DFT (r2SCAN) gives a silicon substitutional on carbon (site 2 of 2) in Ti3MoC3 (Cmcm, #63) (1 in 12) a density of states within about 0.4 eV of the Fermi level of 0.356 states/eV per atom. DFT (r2SCAN) gives a silver substitutional on magnesium (site 1 of 2) in Mg3MoN4 (Pmn21, #31) (1 in 12) a substitution energy of 4.93 eV. r2SCAN+D4 gives an antimony substitutional on selenium in a sheet of Ga4TeSeS2 (1 in 4) a net spin moment of the cell of 1 μB and a largest spin moment on one atom of 0.218 μB. mBEEF gives S substituting for Se (next to 5 Ag and 1 Te) in Ag4TeSe5 (I4/m) (1 in 15) a density of states within about 0.4 eV of the Fermi level of 0.467 states/eV per atom. DFT-PBEsol predicts that the Ga4AlAs5(010) surface (Cm, #8) (8.1 Å film) has an electron affinity of 4.12 eV. DFT-PBEsol gives the Ge2Si2C(100) surface (Imm2, #44) (7.1 Å film) a surface energy of 1.15 J/m². hybrid DFT (HSE06) predicts that Bi substituting for Sn in Tl2CdSnCl6 (R3) (1 in 4) (remark: doubtful: a missing or small moment may come from starting with too little spin, or none) has a calculated widest gap near the Fermi level of 2.658 eV and a calculated gap between filled and empty levels of 0.000 eV. DFT-PBEsol predicts that the (0001) surface of HfGe2 (P6222) (21.0 Å film) has a density of states within about 0.2 eV of the Fermi level of 0.443 states/eV per atom. hybrid DFT (HSE06) gives MoCoNi2 (I4/mmm, #139) (remark: doubtful: it includes the strain energy of another functional's geometry) a formation energy of 0.31 eV per atom. DFT (r2SCAN) predicts that Sc4GaN3 (P63/mmc, #194) has a lattice constant a of 3.200 Å and a lattice constant c of 24.41 Å. rev-vdW-DF2 gives a two-dimensional crystal of Ni5AsTe2 (I4/mmm, #139) (3 layers) a work function of 4.33 eV. DFT (r2SCAN) predicts that La4CoTe2 (I4/mmm, #139) has a calculated band gap of 0.00 eV. AM05 predicts that a neutral vacant oxygen site (site 5 of 10) in HfWO5 (Pm, #6) (28-atom cell) (remark: doubtful: the moment doesn't fit the electron count, so bands are partly filled on this k-mesh) has a net spin moment of the cell of 1.482 μB and a largest spin moment on one atom of 0.738 μB. optPBE-vdW gives a neutral tellurium self-interstitial in MgHg6Te7 (Cm, #8) (42-atom cell, from the pure elements) (remark: doubtful: it includes the strain energy of another functional's geometry) a formation energy of 1.59 eV. TASK gives InMnVF6 (P312) a largest spin moment on one atom of 4.689 μB. DFT-PBEsol predicts that the RbLiBr2(100) surface (Immm, #71) (10.7 Å film) has an ionization potential of 5.87 eV. PET-OMat-S (machine-learned potential) gives an iron substitutional on niobium in A15 triniobium aluminide (Pm-3n, #223) (1 in 24) a substitution energy of 0.32 eV. DFT (r2SCAN) predicts that Zn substituting for Ga (site 2 of 3) in HfRh4Ga3 (P4/mmm) (1 in 12) has a density of states within about 0.4 eV of the Fermi level of 0.326 states/eV per atom. GW (G0W0@r2SCAN) predicts that a lead substitutional on tin (3-fold site) in tritin tetraoxide (P21/c, #14) (1 in 12) has a calculated widest gap near the Fermi level of 2.789 eV and a calculated gap between filled and empty levels of 2.789 eV. In experiments on Sn3O4 (P21/c), the band gap is 2.46 eV (powder, nanostructure, UV-vis diffuse reflectance). DFT-PBEsol predicts that the Nb3Si2(100) surface (P4/mbm, #127) (16.8 Å film) has a calculated band gap of 0.00 eV. DFT (r2SCAN) gives a neutral vacant germanium site (site 6 of 8) in Sn5Ge8Si (Cm, #8) (42-atom cell, from the pure elements) (remark: doubtful: it includes the strain energy of another functional's geometry) a formation energy of 1.58 eV. vdW-DF-cx gives the Sc2O(110) surface (I41/amd, #141) (10.8 Å film) a density of states within about 0.2 eV of the Fermi level of 0.947 states/eV per atom. r2SCAN-L predicts that the Ir2ZnAl(110) surface (Fm-3m, #225) (12.7 Å film) has a work function of 4.94 eV. DFT (r2SCAN) gives the Ti2RuRh(110) surface (Fm-3m, #225) (4.3 Å film) a surface energy of 2.11 J/m².